DFT results

Formula  Symmetry  Functional  Lattice constant a [Å]  Lattice constant c [Å]  Density [g/cm³]  expt.
GaSrSiH  P3m1  DFT-HSE06  4.172  4.984  4.121  a = 4.188, c = 5.003 Å (diffraction)